Simulation summary

Crystal & Space group & Case & Functional & Remark & Highest optical phonon frequency at Γ [1/cm] & measured \\
\hline
hexagonal lanthanum chloride & - & - & revPBE+D3 & without LO-TO splitting & 261 & highest zone-centre phonon 217 cm⁻¹ (Raman scattering) \\
B2 MgAu & Pm-3m & uniaxial ε_[001] = +3.6%, ε⊥ = 0 & DFT (PBE) & without LO-TO splitting & 174 & - \\